First-principles data

At the r2SCAN, for the best-conducting or the mean polarisation level, MoNiSi [Pnma] shows an energy ħω_pl of the lowest plasma resonance (highest-conductivity or mean polarisation) of 23.64 eV.

According to r2SCAN, RhAsSe [P2$_1$3] has an off-diagonal fraction κ$_{OD}$/κ$_L$ at 300 K (BTE, r2SCAN) of 1 %, a κ$_L$ anisotropy (max/min) at 300 K from the r²SCAN phonon BTE of 1.00, a lowest directional κ$_L$ at 300 K (r2SCAN, phonon BTE) of 26.52 W m-1 K-1, an average phonon broadening relative to mode frequency at 300 K from the BTE with the r2SCAN functional of 0.2 %, a lattice thermal conductivity along the most conductive direction at 300 K (BTE, r2SCAN) of 26.52 W m-1 K-1 and a Λ$_{50}$ at 300 K (phonon BTE, r2SCAN) of 67.5 nm.

According to r2SCAN, CeMg2Si2-type Pd$_2$BaAs$_2$ has a width of the energy window where the principal components of Re ε differ in sign of 0.00 eV, a chroma in the L*a*b* color space of 5, a CIE 1976 lightness (L*) of 68, an a* value of -1, a b* of 5 and a lowest principal plasma energy of 3.19 eV.

At the HSE06 level, α-PbF$_2$ (remark: without LO-TO splitting) shows a maximum zone-center phonon frequency (no LO-TO splitting) of 358 cm⁻¹. Measurements on PbF2 (Fm-3m) find a highest zone-centre phonon of 257 cm⁻¹ (300 K, Raman scattering).

At the r2SCAN+rVV10 level, Zn$_3$Sr$_3$Sb$_4$ [I$\bar{4}$3d] shows a density of 5.98 g/cm3, an E$_{compound}$ − E$_{competing}$ phases of 50 meV atom⁻¹ and an atomisation energy per atom of 2.96 eV per atom.

According to r2SCAN+rVV10, SrS$_3$ [P$\bar{4}$2$_1$m] has a formation energy from the elements of -1.23 eV per atom.

At the PET-OMAD, Reuss's bound at 300 K (on a structure that the potential relaxed and DFT didn't) level, Bi$_2$ZnBa$_2$ [Ibam] shows a Reuss-averaged bulk modulus B$_R$ at 300 K (ML potential) of 26 GPa.

According to r2SCAN, BiNiLaH$_2$ [P6$_3$/mmc] has a magnetic moment per atom of 0.00 μB per atom.

At the HSE06 level, Cu2ZrCl6 [P-3] shows a theoretical smallest direct gap of 3.07 eV.

At the HSE06 level, HfSnO4 [P21212] shows a magnetic moment per atom of 0.00 μB per atom.

According to r2SCAN, Y2HgO2 [I4/mmm] has an average volume per atom of 18.5 Å3/atom.

At the G0W0 with the Bethe-Salpeter equation (from r2SCAN) level, Ba2YAgO5 [P4/mmm] shows a lowest direct exciton energy (G0W0+BSE) of 2.80 eV and a theoretical excitonic binding energy entering the optical bandgap of 0.30 eV.